DFT results

LaCuPd2S4 in P42/mmc by r2SCAN meta-GGA -> crystallographic density Dx 5.86 g/cc, E_coh per atom 4.53 eV/atom, D(EF) 0.31 per eV per atom
Mo2SiS6 in Aem2 by HSE06 hybrid DFT -> theoretical band gap 2.0 eV
Pt7Zn in Fm-3m by r2SCAN meta-GGA -> B0 255 GPa
Ag16PbCd8Ge7S32 in P1 by r2SCANh -> theoretical band gap with SOC 1.59 eV, crystallographic density Dx 4.86 g/cc, energy relative to the most stable decomposition products 12 meV per atom
Ac2FeAlO6 in Fm-3m by r2SCAN meta-GGA -> site magnetic moment (max.) 3.91 μ_B, magnetization 0.00 T, energy of the lowest non-ferromagnetic order relative to the ferromagnetic state -21 meV per magnetic atom
AgTeO3 in P21/c by r2SCAN meta-GGA -> E_f -0.8 eV/atom
TaNb5C6 in C2/m by r2SCAN meta-GGA -> B0 316 GPa
Pt2ZnAl in P4/mmm by r2SCAN+rVV10 -> E_f -0.8 eV/atom
Ba2ZnGe2OS6 in P-421m by DD-r2SCANH with spin-orbit coupling -> theoretical band gap 4.1 eV
(0001) Tl8Ge5O14 surface in R-3c by r2SCAN meta-GGA -> surface energy per unit area 0.4 J/m2
NaBeAlTe3 in Cc, (010) surface by r2SCAN+rVV10 -> VBM depth below vacuum 5.5 eV
LiTlSe2 in I-42d by r2SCAN meta-GGA -> B0 31 GPa
Ge2TeSe in R3m by r2SCAN+rVV10 -> E_f -0.1 eV/atom
Hf4GaGe in I422, interstitial He (He_i) by r2SCAN meta-GGA -> change in the cell's net magnetic moment due to a single helium interstitial 0.00 μ_B
HfTi2Mo3C6 in P63/mcm by r2SCAN meta-GGA -> B0 311 GPa
InV5O8 in C2/m by r2SCAN meta-GGA -> volume 13 Å³ per atom
TiMoTc in Cmmm by r2SCAN meta-GGA -> average energy of a set of vacancies 2.65 eV
ZnInAsTe in Cc, non-spin-polarized by r2SCAN+rVV10 -> volume 28 Å³ per atom
LaCl3 in Cmcm by r2SCAN meta-GGA -> crystallographic density Dx 3.83 g/cc, energy relative to the most stable decomposition products 34 meV per atom, E_coh per atom 4.72 eV/atom [experimental value: LaCl3 (P63/m): density = 3.84 g/cm³ (298 K), cohesive energy = 4.84 eV per atom (heats of formation)]
Hg3Ge23 in Pm-3n by r2SCAN meta-GGA -> net magnetic moment μ 0.0 μB per atom
Sc10Zr2Co4N in P-1, non-spin-polarized by r2SCAN meta-GGA -> E_f -0.4 eV/atom
ZrN in R-3m by r2SCAN meta-GGA -> B0 259 GPa [experimental value: ZrN (Fm-3m): bulk modulus = 216 GPa (single crystal, from measured single-crystal elastic constants)]
TlBa6Lu2Ta3O18 in P-3 by r2SCAN meta-GGA -> crystallographic density Dx 8.23 g/cc, energy relative to the most stable decomposition products -1 meV per atom, E_coh per atom 6.45 eV/atom
TaSbO5 in Cc by r2SCAN+rVV10 -> crystallographic density Dx 7.82 g/cc, energy relative to the most stable decomposition products -18 meV per atom, E_coh per atom 5.96 eV/atom